{"compound": "zabuyelite (lithium carbonate)", "space_group": "C2/c", "method": "BLYP", "energy of formation [eV per atom]": -2.0, "experimental value": "formation enthalpy -1200 kJ/mol (thermochemical compilation)"}
{"compound": "half-Heusler DyNiSb", "method": "r²SCAN", "volume [Å³ per atom]": 21, "experimental value": "volume 20.92 Å³/atom (diffraction)"}
{"compound": "ZrSe3 (zirconium triselenide)", "space_group": "P2_1/m", "method": "BLYP", "remark": "it relaxed far from the starting structure", "lattice constant a [Å]": 5.651, "lattice constant b [Å]": 3.862, "lattice constant c [Å]": 15.940, "cell angle β [degrees]": 92.87, "experimental value": "a = 5.411, b = 3.749, c = 9.44 Å (on the paper's own axes)"}
{"compound": "Cu2 Y1", "space_group": "Imma", "method": "SCAN", "lattice constant a [Å]": 4.260, "lattice constant b [Å]": 6.869, "lattice constant c [Å]": 7.149, "experimental value": "a = 4.308, b = 6.891, c = 7.303 Å (diffraction, on the paper's own axes)"}
{"compound": "rock-salt NaF", "space_group": "Fm-3m", "system": "on the r2SCAN structure", "method": "DD-r2SCANH", "theoretical band gap [eV]": 13.2, "experimental value": "band gap 11.5 eV"}
{"compound": "infinite-layer LaNiO2", "method": "revPBE+D3", "elastic constant C33 [GPa]": 243, "elastic constant C44 [GPa]": 45.2, "elastic constant C66 [GPa]": 78.0}
{"compound": "Ni5 Pr1", "space_group": "P6/mmm", "method": "OFR2", "energy of formation [eV per atom]": -0.3, "experimental value": "formation enthalpy -160.6 kJ/mol (CaCu5 type)"}
{"compound": "tetragonal rubidium dihydrogen phosphate", "method": "revPBE", "volume [Å³ per atom]": 15, "experimental value": "RbH2PO4 (Fdd2): volume 13.04 Å³/atom (diffraction)"}
{"compound": "Ba2NiWO6 (barium nickel tungstate)", "space_group": "Fm-3m", "method": "r²SCAN", "cohesive energy [eV per atom]": 6.00}
{"compound": "Ba2 Hg1 S5", "space_group": "Pnma", "system": "lattice parameters and atomic positions from r2SCAN+rVV10", "method": "PBE0", "theoretical band gap [eV]": 3.4}
{"compound": "LiNiPO4 (lithium nickel phosphate)", "space_group": "Pnma", "method": "r2SCAN+D3", "volume [Å³ per atom]": 10, "experimental value": "volume 9.81 Å³/atom (diffraction)"}
{"compound": "wakefieldite-(Nd) (neodymium vanadate)", "method": "r2SCANh", "remark": "the highest polar mode's", "TO phonon at Γ [cm⁻¹]": 822}
{"compound": "half-Heusler HfNiSn", "space_group": "F-43m", "method": "LAK", "volume [Å³ per atom]": 20, "experimental value": "volume 18.76 Å³/atom (diffraction)"}
{"compound": "hexagonal diiron phosphide", "method": "PBE0", "volume [Å³ per atom]": 13, "experimental value": "volume 11.46 Å³/atom (diffraction)"}
{"compound": "RbFeMo2O8 (rubidium iron molybdate)", "space_group": "P-3m1", "method": "HSE06", "volume [Å³ per atom]": 18}
{"compound": "full-Heusler Co2TiSi", "method": "BEEF-vdW", "volume [Å³ per atom]": 12}